| Crystal | Symmetry | Case | Theory | Result | experimental value |
|---|---|---|---|---|---|
| SnCdO₂ | P4mm | - | rev-vdW-DF2 | density 5.810 g/cm^3; mean NN distance 2.227 angstrom; a 4.006 angstrom; c 14.05 angstrom; mean Cd-site bond distance (CN = 4) 2.216 angstrom | - |
| Cu₃Ni | Pm-3m | - | GGA-PBEsol | density 9.364 g/cm^3; mean NN distance 2.500 angstrom; a 3.536 angstrom; mean Cu-site bond distance (CN = 12) 2.500 angstrom | - |
| CdHgS₂ | P-4m2 | - | GGA-PBEsol | density 6.237 g/cm^3; mean NN distance 2.528 angstrom | - |
| Hf3SnS8 | P2/m | - | PBE+D3(BJ) | density 5.738 g/cm^3; mean NN distance 2.546 angstrom; a 6.299 angstrom; b-axis length 3.618 angstrom; c 11.57 angstrom; lattice parameter β (conventional cell) 90.65 degrees | - |
| SnGe₃ | P-4m2 | - | GGA-PBEsol | density 5.446 g/cm^3; mean NN distance 2.525 angstrom; a 4.165 angstrom; c 5.915 angstrom; mean Sn-site bond distance (CN = 4) 2.617 angstrom | - |
| BAl₂P₂As | Imm2 | - | GGA-PBEsol | density 3.091 g/cm^3; mean NN distance 2.224 angstrom; a 3.639 angstrom; b-axis length 3.674 angstrom; c 16.20 angstrom; mean B-site bond distance (CN = 4) 2.133 angstrom | - |
| cubic perovskite PbSnO₃ | - | started as Pmmm | GGA-PBEsol | density 9.173 g/cm^3; mean NN distance 2.207 angstrom; a 4.075 angstrom; minimum distance from Pb to any other atom 2.882 angstrom | PbSnO3 (phase not stated): density = 8.1 g/cm³ |
| Sn₃Se₂Te | I4/mmm | - | GGA-PBEsol | density 6.344 g/cm^3; mean NN distance 2.977 angstrom; a 4.298 angstrom; c 18.18 angstrom; mean Sn-site bond distance (CN = 6) 3.037 angstrom | - |
| cubic perovskite SrNbO₃ | - | -1.5% uniaxial strain along [110] | GGA-PBE | density 5.687 g/cm^3; mean NN distance 2.188 angstrom; shortest Sr–neighbor distance in the first coordination shell 2.830 angstrom; longest center-to-vertex distance in the Sr coordination polyhedron 2.895 angstrom; average transverse strain 0.505 % | - |
| Pt2AlCu9 | P4/mmm | - | GGA-PBEsol | density 11.14 g/cm^3; mean NN distance 2.572 angstrom; a 3.694 angstrom; c 10.80 angstrom; mean Al-site bond distance (CN = 12) 2.573 angstrom | - |
| WMo | Cmmm | at 6 GPa | GGA-PBEsol | density 15.23 g/cm^3; mean NN distance 2.704 angstrom; minimum distance from W to any other atom 2.704 angstrom | - |
| Pb2SnTiO6 | P4/mmm | - | GGA-PBEsol | density 8.774 g/cm^3; mean NN distance 2.131 angstrom; a 4.010 angstrom; c 7.967 angstrom; mean Sn-site bond distance (CN = 6) 2.026 angstrom | - |
| Cs2TlBiF6 | Fm-3m | - | LDA | density 6.104 g/cm^3; mean NN distance 2.483 angstrom; a 9.521 angstrom; mean Bi-site bond distance (CN = 6) 2.222 angstrom | a = 9.727 Å (diffraction) |
| Cs₂Zn₃GeAs₄ | C222 | - | GGA-PBEsol | density 5.491 g/cm^3; mean NN distance 2.749 angstrom; a 5.802 angstrom; b-axis length 15.01 angstrom; c 5.794 angstrom; mean Cs-site bond distance (CN = 20) 3.995 angstrom | - |
| Mg₇S₄Se₃ | R3m | - | GGA-PBEsol | density 2.643 g/cm^3; mean NN distance 2.476 angstrom; a 4.091 angstrom; c 69.60 angstrom; mean Mg-site bond distance (CN = 4) 2.500 angstrom | - |
| ZrGe₃Si₂N₈ | Pm | - | GGA-PBEsol | density 4.554 g/cm^3; mean NN distance 1.794 angstrom; a 7.968 angstrom; b-axis length 3.075 angstrom; c 7.994 angstrom; lattice parameter β (conventional cell) 117.3 degrees | - |
| ZrTiN₂ | P4/mmm | - | r²SCAN | density 6.332 g/cm^3; mean NN distance 2.215 angstrom; a 3.145 angstrom; c 4.429 angstrom; minimum distance from Ti to any other atom 2.215 angstrom | - |
| CuSe | Fm-3m | - | r²SCAN | density 7.117 g/cm^3; mean NN distance 2.552 angstrom; a 5.105 angstrom; minimum distance from Cu to any other atom 2.552 angstrom | CuSe (P63/mmc): density = 5.99 g/cm³ (298 K) |
| IrRhCo₂ | P3m1 | - | GGA-PBEsol | density 13.92 g/cm^3; mean NN distance 2.484 angstrom; a 2.629 angstrom; c 8.234 angstrom; mean Ir-site bond distance (CN = 12) 2.631 angstrom | - |
| InAl₃O₆ | Pm | - | GGA-PBEsol | density 3.338 g/cm^3; mean NN distance 1.759 angstrom; a 4.670 angstrom; b-axis length 3.103 angstrom; c 10.02 angstrom; lattice parameter β (conventional cell) 91.12 degrees | - |
| AuGaSeTe | I2₁2₁2₁ | - | LDA | density 7.558 g/cm^3; mean NN distance 2.517 angstrom; a 5.951 angstrom; b-axis length 5.997 angstrom; c 11.65 angstrom; mean Au-site bond distance (CN = 4) 2.613 angstrom | - |
| Ta₂S₅ | Pbam | at 3 GPa | r²SCAN | density 5.098 g/cm^3; mean NN distance 2.309 angstrom; minimum distance from Ta to any other atom 2.285 angstrom | - |
| Ti2SiGeO8 | Imm2 | - | r²SCAN | density 4.723 g/cm^3; mean NN distance 1.838 angstrom; a 6.253 angstrom; b-axis length 6.294 angstrom; c 5.797 angstrom; mean Ti-site bond distance (CN = 6) 1.950 angstrom | - |
| Sr₂FeNbO₆ | P4/mmm | - | GGA-PBE | density 5.458 g/cm^3; mean NN distance 2.115 angstrom; a 3.965 angstrom; c 8.126 angstrom; mean Fe-site bond distance (CN = 6) 2.022 angstrom | - |
| LiNbS₃ | C2/m | - | GGA-PBEsol | density 3.451 g/cm^3; mean NN distance 2.450 angstrom; a 6.053 angstrom; b-axis length 10.57 angstrom; c 6.220 angstrom; lattice parameter β (conventional cell) 108.6 degrees | - |
| WRu | Fd-3m | - | GGA-PBEsol | density 16.22 g/cm^3; mean NN distance 2.743 angstrom; a 7.757 angstrom | - |
| fcc Ni | - | - | GGA-PBEsol | density 9.385 g/cm^3; mean NN distance 2.449 angstrom; a 3.463 angstrom; mean Ni-site bond distance (CN = 12) 2.449 angstrom | density = 8890 kg/m³ (298 K, 99.6% pure), a = 3.52 Å |
| TiNbSe₄ | Cmmm | - | GGA-PBEsol | density 5.665 g/cm^3; mean NN distance 2.498 angstrom; a 8.763 angstrom; b-axis length 8.878 angstrom; c 3.441 angstrom; mean Se-site bond distance (CN = 3) 2.532 angstrom | - |
| Ni₄SiGe | P-6m2 | - | GGA-PBE | density 8.079 g/cm^3; mean NN distance 2.354 angstrom; a 3.972 angstrom; c 5.048 angstrom; mean first-shell distance at the Ni site 2.563 angstrom | - |
| Mn₂SbCd | P-6m2 | - | GGA-PBE | density 6.789 g/cm^3; mean NN distance 2.757 angstrom; a 4.081 angstrom; mean Cd-site bond distance (CN = 6) 2.801 angstrom | - |
| In₅AlSb₆ | P3m1 | - | GGA-PBE | density 5.199 g/cm^3; mean NN distance 2.826 angstrom; a 4.646 angstrom; c 22.75 angstrom; mean Sb-site bond distance (CN = 4) 2.845 angstrom | - |
| Hf3TiS8 | I-42m | - | GGA-PBEsol | density 5.962 g/cm^3; mean NN distance 2.419 angstrom; a 6.083 angstrom; c 12.64 angstrom; mean Ti-site bond distance (CN = 8) 2.787 angstrom | - |